DFT results

| crystal | space group | case | theory | remark | result | lab value |
|---|---|---|---|---|---|---|
| layered hexagonal MgMoN2 | - | Mn_Mg defect, doped with 12.5% manganese | B3LYP | - | calculated widest gap near the Fermi level 1.590 eV; calculated gap between filled and empty levels 1.590 eV; net spin moment of the cell 5 μB; largest spin moment on one atom 4.234 μB | - |
| BaAl4Se7 | Pc | - | vdW-DF-C09 | - | calculated widest gap near the Fermi level 2.662 eV; calculated gap between filled and empty levels 2.662 eV | - |
| ReO2F3 | P21/c | Mo substituting for Re, 1 in 8 | r2SCANh | doubtful | calculated widest gap near the Fermi level 2.873 eV | - |
| Mo4S3Se2Te3 | Pm | neutral O interstitial, 24-atom cell | ωB97X | - | calculated widest gap near the Fermi level 5.636 eV; calculated gap between filled and empty levels 5.636 eV | - |
| LiAuP2 | No. 9 | - | HSE06 | - | calculated widest gap near the Fermi level 0.634 eV; calculated gap between filled and empty levels 0.634 eV | - |
| Mg2PN3 | No. 36 | Sb_P defect, 1 in every 12 substituted | B3LYP | - | calculated widest gap near the Fermi level 4.992 eV; calculated gap between filled and empty levels 4.992 eV | undoped Mg2PN3 (Cmc21): optical gap = 5.0 eV (at an unstated temperature, by diffuse reflectance spectroscopy) |
| Sn2GeSiO8 | No. 44 | W_Sn defect (site 2 of 2), 1 in every 8 substituted | HISS | doubtful | calculated widest gap near the Fermi level 2.139 eV | - |
| chalcopyrite AgAlTe2 | - | Ti_Al defect, doped with 25% titanium | HSE06 | - | calculated widest gap near the Fermi level 1.559 eV; calculated gap between filled and empty levels 1.559 eV; net spin moment of the cell 1 μB; largest spin moment on one atom 0.964 μB | undoped AgAlTe2 (I-42d): band gap = 2.35 eV |
| AgAlS2 | No. 156 | Cd_Ag defect, 1 in every 9 substituted | BLYP | - | calculated widest gap near the Fermi level 1.292 eV; calculated gap between filled and empty levels 0.000 eV | undoped AgAlS2 (I-42d): band gap = 3.13 eV (single crystal, room-temperature gap) |
| Cu3NbS3Se | No. 160 | neutral V_Nb defect, periodic cell with 32 atoms | DD-r2SCANH | - | calculated widest gap near the Fermi level 1.232 eV; calculated gap between filled and empty levels 0.000 eV; net spin moment of the cell 1 μB; largest spin moment on one atom 0.213 μB | - |
| Pb2CdSSe2 | Imm2 | - | r2SCAN | - | calculated widest gap near the Fermi level 0.664 eV; calculated gap between filled and empty levels 0.664 eV | - |
| ordered GeS0.25Se0.75 | - | B_Ge defect (site 3 of 4) in a sheet, 1 in every 16 substituted | HSE06 | doubtful | calculated widest gap near the Fermi level 0.500 eV; net spin moment of the cell 1 μB | - |